We ran LDA on S (space group P3221) (remark: doubtful: it relaxed to a cell whose proportions differ from the given one's by over 8%; without LO-TO splitting) and found that its ω<sub>max</sub>(Γ) is 496 cm-1. In the lab, S (Fddd) shows a highest zone-centre phonon of 477 cm⁻¹ (the highest of the modes with A_g symmetry, below 20 K, by vibrational spectroscopy).
When Mg<sub>2</sub>Zn<sub>2</sub>S<sub>3</sub>Se (space group P3m1) is calculated with r2SCAN (remark: without LO-TO splitting), the ω<sub>max</sub>(Γ) is 390 cm-1.
We ran rVV10 on GeO<sub>2</sub> (space group P-3m1) (remark: without LO-TO splitting) and found that its ω<sub>max</sub>(Γ) is 566 cm-1. Experiment gives GeO2 (rutile, P42/mnm) a highest zone-centre phonon of 870 cm⁻¹ (B2g Raman).
We ran r2SCAN on GaAl6P3As4 (space group C2/m) (remark: without LO-TO splitting) and found that its ω<sub>max</sub>(Γ) is 309 cm-1.
When Cu3Au-type VPt<sub>3</sub> (+1.5% axial strain in the [001] direction) is calculated with HISS (remark: without LO-TO splitting), the ω<sub>max</sub>(Γ) is 213 cm-1.
We ran r²SCAN+D3(BJ) on ZrPt<sub>2</sub>Se<sub>6</sub> (space group P-3m1) (remark: without LO-TO splitting) and found that its ω<sub>max</sub>(Γ) is 269 cm-1.
When Si<sub>4</sub>GeSn<sub>3</sub> (space group Cmm2) ((001) in-plane biaxial strain of +4.5%, no out-of-plane cell relaxation) is calculated with PET-MAD-S 1.6 (machine-learned potential) (remark: without LO-TO splitting), the ω<sub>max</sub>(Γ) is 375 cm-1.
When InAl<sub>3</sub>P<sub>3</sub>Sb (space group P3m1) is calculated with PBEsol (remark: without LO-TO splitting), the ω<sub>max</sub>(Γ) is 442 cm-1.
We ran HSE06 on MgNb<sub>2</sub>Ti (space group P4/mmm) (at the lattice parameters of MgZr<sub>2</sub>Ti) (remark: without LO-TO splitting) and found that its ω<sub>max</sub>(Γ) is 260 cm-1.
We ran r2SCAN on Ta<sub>5</sub>Rh (space group P4/mmm) (ε<sub>biax</sub> = -1% in the (001) plane) (remark: without LO-TO splitting) and found that its ω<sub>max</sub>(Γ) is 192 cm-1.
When Ba<sub>2</sub>SeH<sub>2</sub> (space group P-3m1) (under 4 GPa pressure) is calculated with r2SCAN (remark: without LO-TO splitting), the ω<sub>max</sub>(Γ) is 829 cm-1.
When CdSnPAs (space group I212121) (+2% biaxial strain in the (100) plane) is calculated with r2SCAN (remark: without LO-TO splitting), the ω<sub>max</sub>(Γ) is 315 cm-1.
We ran PET-MAD-S 1.6 (machine-learned potential) on BaTiN₂ (space group I-42d, #122) (remark: without LO-TO splitting) and found that its ω<sub>max</sub>(Γ) is 821 cm-1.
When SiC (space group Imm2) (ε<sub>biax</sub> = +0.8% in the (100) plane) is calculated with r2SCAN (remark: without LO-TO splitting), the ω<sub>max</sub>(Γ) is 898 cm-1. In experiments on unstrained SiC (3C (zinc blende), F-43m), the highest zone-centre phonon is 797.5 cm⁻¹ (292 K, FTIR reflectance).
When H2HgF4 (space group C2/m) (at 1.5 GPa) is calculated with r²SCAN+D3(BJ) (remark: doubtful: two programs disagree under rVV10; without LO-TO splitting), the ω<sub>max</sub>(Γ) is 2531 cm-1.
When BaSrScNbO<sub>6</sub> (space group Cm) is calculated with PBEsol (remark: without LO-TO splitting), the ω<sub>max</sub>(Γ) is 799 cm-1.
We ran SevenNet-l3i5 (machine-learned potential) on MgCdSn<sub>2</sub>Bi<sub>4</sub> (space group I-4) (remark: without LO-TO splitting) and found that its ω<sub>max</sub>(Γ) is 216 cm-1.
When BaCu<sub>2</sub>S<sub>2</sub> (space group I4<sub>1</sub>/amd) (ε<sub>biax</sub> = -3% in the (001) plane) is calculated with r2SCAN (remark: without LO-TO splitting), the ω<sub>max</sub>(Γ) is 393 cm-1.
When CoZn (space group Pm-3m) is calculated with LDA (remark: without LO-TO splitting), the ω<sub>max</sub>(Γ) is 281 cm-1.
When Li<sub>2</sub>NiO<sub>2</sub> (space group R-3m) is calculated with r2SCAN (remark: without LO-TO splitting), the ω<sub>max</sub>(Γ) is 574 cm-1.
When InGa<sub>4</sub>P<sub>3</sub>As<sub>2</sub> (space group R3m) is calculated with PBEsol (remark: without LO-TO splitting), the ω<sub>max</sub>(Γ) is 373 cm-1.
When Ba<sub>3</sub>Ca<sub>2</sub>Bi<sub>2</sub>O<sub>2</sub> (space group P-4m2) (at the lattice parameters of Sr<sub>3</sub>Ca<sub>2</sub>Bi<sub>2</sub>O<sub>2</sub>) is calculated with HSE06 (remark: without LO-TO splitting), the ω<sub>max</sub>(Γ) is 393 cm-1.
We ran rVV10 on CrGa<sub>2</sub>Te<sub>4</sub> (space group P-3m1) (remark: without LO-TO splitting) and found that its ω<sub>max</sub>(Γ) is 208 cm-1.
When CrCu<sub>3</sub>As<sub>2</sub> (space group P-4m2) is calculated with PBEsol (remark: without LO-TO splitting), the ω<sub>max</sub>(Γ) is 280 cm-1.